With PW91, we obtain for ordered NiGe0.25Si0.75 (Pm) a ΔEf of -0.40 eV per atom.
Calculations on cubic lead titanate with DFT-r2SCAN yield a V/N of 12.1 Å^3/atom. Experiment gives PbTiO3 (P4mm) a volume of 12.63 Å³/atom (diffraction).